Task: estimate the HSE06 hybrid DFT result for InAl4As4Sb [R3m] (-1% biaxial strain in the (0001) plane).
Answer: theoretical electronic band gap 1.34 eV

Q: What does r2SCAN meta-GGA give for C$_4$MoNbSi$_2$ [P3m1, trigonal] (P3m1 ordering, 20% unlike pairs)?
A: The density of states within about 0.4 eV of the Fermi energy is 0.399 states/eV per atom and the energy relative to the P3m1 ordering with 40% unlike pairs is -97.26 meV per atom.

Q: What does rev-vdW-DF2 give for ordered Ti$_{0.75}$Zr$_{0.25}$S$_{0.75}$Se$_{1.25}$ [Cm, monoclinic]?
A: The theoretical electronic band gap is 0.00 eV.

Task: estimate the r2SCAN meta-GGA result for spinel ZnGa2O4 [Fd-3m] (+1.5% biaxial strain in the (001) plane) (remark: doubtful).
Answer: hole effective mass (harmonic mean over directions) 1.622 m_0

Task: estimate the r²SCAN+D3(BJ) result for HfPtS$_6$V [P$\bar{3}$1m, trigonal].
Answer: ρ 5.742 g cm⁻³, average nearest-neighbor distance 2.409 Å, unit cell dimension a 5.961 Å and lattice constant c 11.60 Å

Task: estimate the TM result for Cl$_2$SSnZn [Cmcm, orthorhombic] (uniaxially strained by +1.6% along [001]).
Answer: theoretical electronic band gap 2.31 eV

Task: estimate the PET-OMAD-S+D3(BJ) (machine-learned potential) result for Al$_2$GaSe$_3$ [C2/m, monoclinic].
Answer: formation enthalpy -0.57 eV/atom

Task: estimate the rMS-RPBEl result for Ba$_2$O$_3$V [C2/m, monoclinic] (lattice fixed to that of Sr$_2$VO$_3$).
Answer: magnetization M 0.00 Bohr magnetons per atom

Task: estimate the r²SCAN+D3(BJ) result for LiS [F$\bar{4}$3m, cubic].
Answer: density of states within about 0.2 eV of the Fermi energy 1.447 states/eV per atom, ⟨v$_F$⟩ 2.782 10⁵ m/s and E − E(P63/mmc) 731.5 meV per atom

Task: estimate the DFT (PBEsol) result for BiNaS$_2$ [I4$_1$/amd, tetragonal] (uniaxially strained by -0.5% along [110]).
Answer: cell volume per atom 22.9 Å^3/atom

Task: estimate the r2SCAN meta-GGA result for CePt$_2$Zn$_3$ [P6/mmm, hexagonal].
Answer: cell volume per atom 17.5 Å^3/atom

Task: estimate the r²SCAN+D3(BJ) result for PbZnTe2 [R3m] (-2% biaxial strain in the (0001) plane).
Answer: cell volume per atom 33.7 Å^3/atom

Q: What does HSE06+D3(BJ) give for 1T-Se$_2$Ti [P$\bar{3}$m1, trigonal] (uniaxially strained by +0.75% along [1$\bar{1}$00])?
A: The theoretical electronic band gap is 0.00 eV.
In experiments on unstrained Se2Ti (1T, normal (undistorted) phase, P-3m1), the band gap is 0.08 eV (single crystal, ARPES).

Task: estimate the DFT-LDA result for HISTi [R3m, rhombohedral].
Answer: electron band mass 1.13 m_0

Q: What does rev-vdW-DF2 give for Br$_3$S [Cm, monoclinic]?
A: The cell volume per atom is 29.1 Å^3/atom.

Task: estimate the LDA (VWN) result for MoTe$_2$ [P$\bar{6}$m2, hexagonal] (at 2 gigapascals).
Answer: hole effective mass (harmonic mean over directions) 2.009 m_0

Q: What does r²SCAN+D3(BJ)+SOC give for CuIn$_3$Sr [I4mm, tetragonal]?
A: The density of states within about 0.2 eV of the Fermi energy is 0.352 states/eV per atom.

Q: What does HSE06 hybrid DFT give for Cu$_2$La$_2$O$_5$ [Pbam, orthorhombic] (biaxial ε$_∥$ = -2.4%, (001) plane)?
A: The density of states within about 0.4 eV of the Fermi energy is 0.173 states/eV per atom and the average in-plane stress (tensile positive) is -6.682 GPa.

Task: estimate the HSE06 hybrid DFT result for W4S2Te3Se3 [Pm].
Answer: theoretical direct band gap 1.535 eV

Task: estimate the r²SCAN+D3(BJ) result for C7H5BrS2 [P21].
Answer: cell volume per atom 13.3 Å^3/atom

Task: estimate the r²SCAN+D3(BJ) result for ordered PtS$_{0.6}$Se$_{1.2}$Te$_{0.2}$ [P3m1, trigonal] (biaxial ε$_∥$ = +1.5%, (0001) plane).
Answer: unit cell dimension a 3.769 Å, lattice constant c 24.83 Å, ρ 9.096 g cm⁻³, average nearest-neighbor distance 2.502 Å, shortest S–X distance (X in the first shell) 2.456 Å and maximum distance from S to its first-shell neighbors 2.478 Å

Q: What does SevenNet-0 (machine-learned potential) give for TlRuCrO6 [P-31m]?
A: The cell volume per atom is 12.3 Å^3/atom.

Task: estimate the TM result for GaNi$_5$Si [P4/mmm, tetragonal].
Answer: density of states within about 0.2 eV of the Fermi energy 0.961 states/eV per atom

Task: estimate the r2SCAN meta-GGA result for ordered Cd$_{0.2}$Mg$_{0.8}$Se$_{0.3}$S$_{0.1}$Te$_{0.6}$ [Pm, monoclinic].
Answer: mean distance d$_{avg}$ of the 4 nearest atoms from the Mg site 2.688 Å

Task: estimate the DFT (PBEsol) result for Al$_{15}$Ge$_5$La$_3$O$_{37}$ [Cc, monoclinic] (remark: doubtful: the cell isn't fully relaxed).
Answer: aggregate shear-wave velocity V$_S$ 3.472 km/s and Debye temperature Θ$_D$ from the average sound velocity 531.3 K

Task: estimate the DFT (PBEsol) result for AsAl3N2P2 [P3m1].
Answer: cell volume per atom 15.6 Å^3/atom

Task: estimate the rMS-RPBEl result for Fe$_3$Ga$_3$Mn$_2$ [Pmmm, orthorhombic] (remark: doubtful: it includes the strain energy of another functional's geometry).
Answer: formation enthalpy -0.20 eV/atom

Q: What does rVV10 give for Nb3B4 [Immm]?
A: The density of states within about 0.2 eV of the Fermi energy is 0.297 states/eV per atom.

Q: What does r2SCAN meta-GGA give for HfO$_3$Pb [Amm2, orthorhombic]?
A: The electron band mass is 0.34 m_0.

Q: What does DFT (PBEsol) give for Cu$_2$MnNi$_5$ [I4/mmm, tetragonal]?
A: The formation enthalpy is -0.02 eV/atom.

Q: What does DD-RSH-CAM give for Ba2GaNbO6 [P4/mmm] (-2.4% uniaxial strain along [100])?
A: The theoretical direct band gap is 3.510 eV.

Task: estimate the vdW-DF3-opt2 result for C$_{12}$H$_{10}$Cl$_2$ZnN$_2$O$_4$ [P$\bar{1}$, triclinic].
Answer: electron band mass 2.39 m_0